First-principles data

When Pb4P (I4/mmm) is calculated with PBE, the ΔH_f is 0.10 eV atom⁻¹.

Experimentally, MgO2 (Pa-3) has an optical gap of 4.41 eV (nanostructure, UV-Vis absorption). We ran GW (G₀W₀@PBE) on MgO2 (R-3m) and found that its theoretical direct band gap is 5.337 eV.